Simulation summary

1. zinc aluminum selenide (Fd-3m): DFT-PBEsol average volume per atom 21 Å³ per atom; vs observed: ZnAl2Se4 (I-4): volume 23.58 Å³/atom (diffraction)
2. TiNbCN (P4/mmm): MACE-MPA-0 (machine-learned potential) (remark: without LO-TO splitting) highest phonon wavenumber at q = 0 (without LO–TO splitting) 525 cm-1